| Formula | Space group | System | Theory | Remark | Result | observed |
|---|---|---|---|---|---|---|
| Zr2Sn(110) surface | I4/mmm | 13.1 Å film | PET-MAD-S 1.6 (machine-learned potential) | - | E_surf 1.49 J/m2 | - |
| stannite Cu2ZnSiTe4 | - | As atom occupying a Te lattice site, 1 in 16 | DFT (PBEsol) | doubtful | substitution energy 0.42 eV | - |
| alpha-caesium perrhenate | I41/amd | - | SevenNet-0 (machine-learned potential) | - | volume per atom 23.1 Å³/atom | - |
| Fe2PdNi6(001) surface | C2/m | 21.4 Å film | DFT-LDA | - | electronic DOS in a window of about ±0.2 eV centered on the Fermi energy 1.178 states/eV per atom; DOS spin polarization near EF -72.21 %; max. atomic spin moment ms 2.841 μB | - |
| Hf2C | R-3m | (11-20) surface, 4.9 Å film | mBEEF | - | work function 3.34 eV | - |
| MgMoN2 | P63/mmc | Sn substituting for Mg, 1 in 8 | r2SCAN meta-GGA | - | substitution energy 6.20 eV | - |
| Pd2InGa(10-10) surface | P63/mmc | 10.8 Å film | HSE06 hybrid DFT | - | theoretical band gap Eg 0.00 eV | - |
| Ca4YIn5 | P4/mmm | - | DFT-LDA | - | electronic DOS in a window of about ±0.2 eV centered on the Fermi energy 0.495 states/eV per atom | - |
| Y5AgCu2 | I4/mcm | neutral Cu-on-Y antisite (12-fold site), 32-atom cell, from the pure elements | DFT-LDA | doubtful: it includes the strain energy of another functional's geometry | defect formation enthalpy ΔHf 1.29 eV | - |
| La4BiAsPTe | P2/m | - | OFR2 | doubtful: it includes the strain energy of another functional's geometry | energy relative to the composition-weighted average of La4BiAs2Te and La4BiP2Te in their P2/m forms 0.359 meV/atom | - |
| face-centered cubic elemental rhodium | - | substitutional Co, 1 in 27 | HSE06 hybrid DFT | - | electronic DOS in a window of about ±0.4 eV centered on the Fermi energy 0.901 states/eV per atom; DOS spin polarization near EF 5.88 %; total magnetization of the cell 6.668 μB; max. atomic spin moment ms 2.483 μB | - |
| YAu | P21/m | - | SCAN+rVV10 | - | volume per atom 23.2 Å³/atom | YAu (Pm-3m): volume 22.54 Å³/atom (diffraction) |
| Mg3Cd3S2Se4 | P3m1 | Br atom occupying a S lattice site (next to 4 Mg), 1 in 8 | HSE06 hybrid DFT | doubtful: it includes the strain energy of another functional's geometry | substitution energy 1.67 eV | - |
| Ba8AuIn2 | C2/m | (110) surface, 11.2 Å film | HSE12s | - | electronic DOS in a window of about ±0.2 eV centered on the Fermi energy 1.040 states/eV per atom | - |
| V5Cr4Zn | P4/mmm | (101) surface, 11.4 Å film | HSE12s | doubtful: it includes the strain energy of another functional's geometry | E_surf 2.98 J/m2 | - |
| SnGe4Si | P1 | As atom occupying a Sn lattice site (next to 2 Ge and 2 Si), 1 in 4 | DFT-LDA | doubtful: it includes the strain energy of another functional's geometry | substitution energy 0.31 eV | - |
| MgHfPd2 | Fm-3m | Mn atom occupying a Hf lattice site, 1 in 8 | r2SCAN meta-GGA | - | electronic DOS in a window of about ±0.4 eV centered on the Fermi energy 0.544 states/eV per atom; DOS spin polarization near EF -2.12 %; total magnetization of the cell 4.254 μB; max. atomic spin moment ms 4.377 μB | - |
| Ti5CuSb2 | C2/c | - | DFT-LDA | - | electronic DOS in a window of about ±0.4 eV centered on the Fermi energy 1.226 states/eV per atom | - |
| chalcostibite copper antimony disulphide | Pnma | Ru atom occupying a Cu lattice site, 1 in 8 | r2SCAN meta-GGA | - | a-axis length 6.143 Å; length of lattice vector b 3.836 Å; length of lattice vector c 14.13 Å; mean distance between the dopant and its 4 nearest neighbours 2.362 Å; relative change in volume per atom -0.957 % | - |
| SrGeBr4 | C2 | Li atom occupying a Ge lattice site, 1 in 6 | DFT (PBEsol) | - | total magnetization of the cell 1 μB; max. atomic spin moment ms 0.215 μB | - |
| NaLi2CrO4 | I-42m | - | PET-OMat-S (machine-learned potential) | - | bulk modulus B0 54 GPa | - |
| MgNi3 | P-4m2 | neutral vacant Ni site (12-fold site), 24-atom cell, Mg-rich | HSE06 hybrid DFT | doubtful: it includes the strain energy of another functional's geometry | defect formation enthalpy ΔHf 0.92 eV | - |
| RhAu2Zn3 | P4/mmm | - | PET-OMat-S (machine-learned potential) | - | c44 45.72 GPa; Poisson's ratio (Hill) 0.374; speed of sound (longitudinal, polycrystalline) 3.667 km/s; shear sound speed (polycrystalline) 1.646 km/s; θD from elastic constants 222.2 K | - |
| NaTaN2 | I-42d | O atom occupying a N lattice site, 1 in 16 | r2SCAN meta-GGA | - | substitution energy -1.33 eV | - |
| Cd5CuZnSTe6 | P1 | far pair | PET-MAD-S 1.6 (machine-learned potential) | - | energy change ΔE on forming the pair from isolated defects 0.158 eV | - |
| chalcopyrite cadmium germanium diphosphide | I-42d | Br atom occupying a P lattice site, 1 in 16 | GAM | doubtful: it includes the strain energy of another functional's geometry | substitution energy 0.62 eV | - |
| W3Al8(100) surface | C2/m | 13.4 Å film | r2SCAN+SOC | - | work function 4.18 eV | - |
| BiMnSe3 | P21/m | - | PBEsol+DMFT | - | largest local d moment surviving at long times in the paramagnet 3.350 μB; max. d-shell μ_inst 3.567 μB | - |
| MgHf4TiNi6 | Imm2 | - | MACE-MPA-0 (machine-learned potential) | - | bulk modulus B0 122 GPa | - |
| orthorhombic TiNiSi | Pnma | - | r2SCAN meta-GGA | - | a-axis length 6.127 Å; length of lattice vector b 3.642 Å; length of lattice vector c 6.967 Å | a = 6.148, b = 3.67, c = 7.017 Å (diffraction, on the paper's own axes) |
| CsCl-type PdAl | - | Nb atom occupying a Pd lattice site, 1 in 16 | optB86b-vdW | - | electronic DOS in a window of about ±0.4 eV centered on the Fermi energy 0.363 states/eV per atom | - |
| InGaP2 | R-3m | (11-20) surface, 9.9 Å film | HISS+SOC | - | E_vac − E_VBM 5.38 eV | - |